Calculated properties

| Formula | Space group | System | Method | Remark | Result | measured |
|---|---|---|---|---|---|---|
| aluminum orthoniobate | P21/c | - | PBEsol | - | transverse speed of sound in a polycrystal 4.803 km/s; elastic Debye temperature 730.9 K | - |
| montroydite (mercury monoxide) | Pnma | -1% isotropic strain within the (001) plane | GW (G0W0 from r²SCAN) | - | calculated smallest direct gap 3.080 eV | - |
| KScCdF6 | P312 | - | r2SCAN | - | lowest optical phonon at the zone centre (negative if imaginary) 63.54 cm⁻¹ | - |
| AuNi3Fe2 | P4/mmm | lattice fixed to that of Fe2Ni3Cu | PBEsol | - | net moment 1.10 μB per atom | - |
| hafnium monosulfide | P63/mmc | - | HSE06 | - | volume 16.8 Å³ per atom | - |
| Co4MoTi5 | P4/mmm | +1.5% isotropic strain within the (110) plane | PBEsol | - | volume 13.4 Å³ per atom | - |
| A15 trivanadium silicide | - | uniaxial strain ∥ [110]: -2% | PBEsol | without LO-TO splitting | top optical phonon 370 cm⁻¹ | - |
| InSr2NaI2Br4 | P1 | at 2 GPa | r²SCAN+D3(BJ) | - | static permittivity 8.9 | - |
| CaGe2Zn2 | I4/mmm | - | HSE06 | - | volume 19.6 Å³ per atom | volume 19.23 Å³/atom (diffraction) |
| AlW4C2As | P-6m2 | - | PBEsol | - | energy of formation 0.06 eV per atom | - |
| IrV2C | R3m | uniaxial strain ∥ [11-20]: +0.5% | HSE06 | without LO-TO splitting | top optical phonon 757 cm⁻¹ | - |
| ZnAg4La | Cmmm | - | LDA | - | volume 19.2 Å³ per atom | - |